{"formula": "Ge2H12B2N2", "sg": "P21/c", "xc": "HSE06", "calculated Eg [eV]": 5.1}
{"formula": "Al1 F10 Ga1 Na4", "sg": "No. 12", "case": "+5.4% shear, axes [100] and [010]", "xc": "HSE06", "calculated Eg [eV]": 8.1}
{"formula": "RhSn", "sg": "Pnma", "case": "+1.2% biaxial strain in the (100) plane", "xc": "SevenNet-l3i5 (machine-learned potential)", "remark": "doubtful: it relaxed to a cell whose proportions differ from the given one's by over 8%", "cell volume per atom [Å³ per atom]": 19, "experimental value": "unstrained RhSn (P213): volume 16.92 Å³/atom (diffraction)"}
{"formula": "SnNi2SeS2", "sg": "C2/m", "xc": "vdW-DF2", "DOS within ~0.4 eV of EF [states/eV per atom]": 0.524}
{"formula": "Ba4AsCl5", "sg": "Immm", "case": "on the lattice of Ba4AsBr5", "xc": "PBEsol", "calculated Eg [eV]": 1.6}
{"formula": "Ti6Ga2O", "sg": "Fm-3m", "xc": "MS-B86bl", "remark": "doubtful: the gap is so narrow that the bands may be crossed or inverted", "calculated Eg [eV]": 0.1}
{"formula": "KZnInCl6", "sg": "P312", "xc": "PBEsol", "wavenumber of the lowest-lying optical phonon at the Brillouin zone centre (negative if imaginary) [cm-1]": 66.17}
{"formula": "Re1 S6 V2", "sg": "No. 8", "xc": "vdW-DF3-opt2", "formation enthalpy [eV/atom]": -1.0}
{"formula": "Al1 Ba1 Ir1 O6", "sg": "No. 163", "xc": "GAM", "formation enthalpy [eV/atom]": -1.4}
{"formula": "Au1 Bi1 Ge1", "sg": "No. 156", "xc": "HSE06", "DOS within ~0.2 eV of EF [states/eV per atom]": 0.343, "mean Fermi velocity ⟨vF⟩ [10⁵ m/s]": 10.78}
{"formula": "Ti2GaAl3", "sg": "R-3m", "case": "on the lattice of Hf2GaAl3", "xc": "HSE06", "incompressibility [GPa]": 83}
{"formula": "Co4 Ge4 Ti1 Zr3", "sg": "No. 6", "case": "+2.4% axial strain along [100] at fixed cross-section", "xc": "PBEsol", "DOS within ~0.4 eV of EF [states/eV per atom]": 0.744, "E_strain [meV per atom]": 6.382, "σ (uniaxial, tension positive) [GPa]": 5.899}
{"formula": "spinel ZnGa2O4", "case": "ε_[001] = +0.8%, uniaxial", "xc": "LDA", "remark": "doubtful", "direction-averaged hole mass mh (harmonic mean) [m_0]": 1.624}
{"formula": "As4GeS8", "sg": "F-43m", "xc": "LDA", "calculated Eg [eV]": 0.7}
{"formula": "C5H4N2O2", "sg": "No. 11", "case": "under 4 GPa pressure", "xc": "rVV10", "calculated Eg [eV]": 2.5}
{"formula": "In3 Rh4 Sc1", "sg": "No. 47", "case": "ε_[010] = -3%, uniaxial", "xc": "CHGNet 0.3.0 (machine-learned potential)", "E_strain [meV per atom]": 2.393, "σ (uniaxial, tension positive) [GPa]": -1.375}
{"formula": "FrRb2TaTe4", "sg": "P-42c", "case": "P222 order with 33% unlike pairs", "xc": "optPBE-vdW", "conduction-band effective mass [m_0]": 0.79}
{"formula": "Ba1 Mn1 O8 Sb2", "sg": "No. 12", "case": "lattice fixed to that of BaMnAs2O8", "xc": "PBEsol", "largest on-site spin moment [Bohr magnetons]": 2.642}
{"formula": "C8H10N14O4", "sg": "No. 2", "case": "(001) biaxial strain, ε = +2%", "xc": "PBEsol0", "calculated lowest direct band-gap energy E_dir [eV]": 4.157}
{"formula": "Fe2 Ga2 Ir2 Ti1 Zr1", "sg": "No. 82", "xc": "PBEsol", "DOS within ~0.4 eV of EF [states/eV per atom]": 0.509, "total energy minus that of the P-4m2 configuration in which 100% of pairs are unlike [meV per atom]": 98.46}
{"formula": "Al5 In2 P5 Sb2", "sg": "No. 160", "xc": "PBEsol", "calculated lowest direct band-gap energy E_dir [eV]": 0.375}
{"formula": "C1 Nb1 Zr1", "sg": "No. 164", "case": "under 2.5 GPa pressure", "xc": "HSE06", "DOS within ~0.4 eV of EF [states/eV per atom]": 0.409}
{"formula": "O4 Si1 Ti1", "sg": "No. 216", "xc": "r2SCAN", "calculated lowest direct band-gap energy E_dir [eV]": 4.785}
{"formula": "Cu2 Nb1", "sg": "No. 191", "xc": "LDA", "cell volume per atom [Å³ per atom]": 13}